Computed values

[r2SCAN+SOC] Si3CGe2 (space group Cm): N(E) within ~0.4 eV of E_F = 0.068 states/eV per atom
[TPSS] Ti2NbN3 (space group I4/mmm), Bi_Nb center, 1 of 5 replaced: N(E) within ~0.4 eV of E_F = 0.445 states/eV per atom
[DFT (PBE)] HfTiSi4 (space group Amm2), Ga_Si center (site 3 of 4), 12.5% Ga doping: N(E) within ~0.4 eV of E_F = 0.247 states/eV per atom
[DFT (PBEsol)] rock-salt HfN (space group Fm-3m), C substituting for N, 1 in 16: N(E) within ~0.4 eV of E_F = 0.288 states/eV per atom
[DFT (PBEsol)] TaWMoP3 (space group Amm2), neutral W_Ta center, 30-atom host supercell: N(E) within ~0.4 eV of E_F = 0.408 states/eV per atom
[RPBE] Ru2Al3 (space group I4/mmm), Ga_Al center (next to 9 Al and 5 Ru), 6.67% Ga doping: N(E) within ~0.4 eV of E_F = 0.332 states/eV per atom
[DFT (PBE)] Fe2Ni (space group I4/mmm), neutral V_Fe center, 27-atom host supercell: N(E) within ~0.4 eV of E_F = 0.912 states/eV per atom, spin polarization near the Fermi level = -36.25 %, total spin moment per cell = 49.44 μ_B, maximum spin magnetic moment on a single atom = 2.758 μ_B
[DFT-LDA] ZrP (space group Fm-3m), neutral P vacancy, 32-atom cell: N(E) within ~0.4 eV of E_F = 0.485 states/eV per atom
[DFT (PBE)] TaNb3N4 (space group P-6m2), Hf_Ta center, 1 of 4 replaced (remark: doubtful): N(E) within ~0.4 eV of E_F = 0.186 states/eV per atom
[DFT (PBEsol)] In5As2Sb3 (space group R3m), Mg substituting for In (site 2 of 5), 6.67% Mg (remark: doubtful): N(E) within ~0.4 eV of E_F = 0.141 states/eV per atom
[DFT (PBEsol)] Fe3Ni (space group Fm-3m), neutral Fe vacancy (next to 4 Fe and 4 Ni), 32-atom cell: N(E) within ~0.4 eV of E_F = 1.064 states/eV per atom, spin polarization near the Fermi level = -44.36 %, total spin moment per cell = 65.31 μ_B, maximum spin magnetic moment on a single atom = 2.668 μ_B
[DFT (PBE)] PdPt3GeSi3 (space group Pm): N(E) within ~0.4 eV of E_F = 0.254 states/eV per atom
[DFT (PBE)] C15 ZrFe2 (space group Fd-3m), neutral Zr_Fe center, 24-atom host supercell: N(E) within ~0.4 eV of E_F = 0.998 states/eV per atom, spin polarization near the Fermi level = -12.60 %, total spin moment per cell = 19.26 μ_B, maximum spin magnetic moment on a single atom = 1.638 μ_B
[DFT (PBEsol)] YTh3 (space group Pm-3m), neutral V_Y center, 32-atom host supercell: N(E) within ~0.4 eV of E_F = 1.632 states/eV per atom
[r2SCAN+D3(BJ)] ZrMo3Te8 (space group Pm), P_Te center (site 3 of 8), 1 of 16 replaced: N(E) within ~0.4 eV of E_F = 0.503 states/eV per atom
[r2SCAN+D3(BJ)] WMoTe4 (space group P21/m): N(E) within ~0.4 eV of E_F = 0.289 states/eV per atom
[WC] La3In4I (space group I4/mcm): N(E) within ~0.4 eV of E_F = 0.503 states/eV per atom
[DFT-LDA] rhombohedral elemental antimony (space group R-3m), Te_Sb center, 1 of 32 replaced: N(E) within ~0.4 eV of E_F = 0.239 states/eV per atom
[DFT (PBE)] CsCl-type SiRu (space group Pm-3m), neutral Ru vacancy, 32-atom cell: N(E) within ~0.4 eV of E_F = 0.212 states/eV per atom
[DFT (PBE)] elemental rubidium (Rb) (space group P1), neutral V_Rb center (site 1 of 8), 24-atom host supercell: N(E) within ~0.4 eV of E_F = 0.902 states/eV per atom
[LAK] TiNiSi4 (space group R-3m), neutral Ti_Si center (7-fold site), 24-atom host supercell: N(E) within ~0.4 eV of E_F = 0.486 states/eV per atom
[DFT (PBEsol)] Z phase (NbCrN), Ti_Cr center, 1 of 8 replaced: N(E) within ~0.4 eV of E_F = 0.429 states/eV per atom
[r2SCAN meta-GGA] SnGeSb4Te8 (space group P2/m): N(E) within ~0.4 eV of E_F = 0.387 states/eV per atom
[PBE+D3(BJ)] ZrSSe (space group P-6m2), Cl_Se center, 1 of 8 replaced: N(E) within ~0.4 eV of E_F = 0.334 states/eV per atom
[revPBE] AgCu2Sn (space group Pmm2): N(E) within ~0.4 eV of E_F = 0.267 states/eV per atom
[revTPSS] VW2NbS8 (space group Pmm2) (remark: doubtful: the average over energy may be far from the value at the Fermi level itself, and can even change the other way): N(E) within ~0.4 eV of E_F = 0.424 states/eV per atom
[r2SCAN meta-GGA] BiSb3Te6 (space group Cm), neutral V_Sb center (site 2 of 3), 30-atom host supercell: N(E) within ~0.4 eV of E_F = 0.239 states/eV per atom
[DFT-LDA] Mg6CuSb (space group Amm2), In substituting for Mg (next to 10 Mg and 2 Sb), 4.17% In: N(E) within ~0.4 eV of E_F = 0.355 states/eV per atom
[DFT-LDA] Mn2IrPt (space group C2/m) (remark: not the ground state): N(E) within ~0.4 eV of E_F = 1.238 states/eV per atom, spin polarization near the Fermi level = 14.32 %, maximum spin magnetic moment on a single atom = 1.283 μ_B
[DFT (PBE)] L10 PdPt (space group P4/mmm) (remark: doubtful): N(E) within ~0.4 eV of E_F = 1.563 states/eV per atom
[r2SCAN meta-GGA] Zr4MoC5 (space group R-3m): N(E) within ~0.4 eV of E_F = 0.223 states/eV per atom
[DFT-LDA] half-Heusler AuMnSn: N(E) within ~0.4 eV of E_F = 0.284 states/eV per atom, spin polarization near the Fermi level = 38.41 %, maximum spin magnetic moment on a single atom = 3.844 μ_B [measured: ordered moment 3.8 μB (for Mn)]